Benchmark for Zn4B6O12S (I-43m)

### Volume
| source | value | notes |
|---|---|---|
| r2SCAN+rVV10 | 9.57 Å³/atom | calculated |
| r²SCAN | 9.63 Å³/atom | calculated |
| experiment | 9.67 Å³/atom | 80 K, diffraction |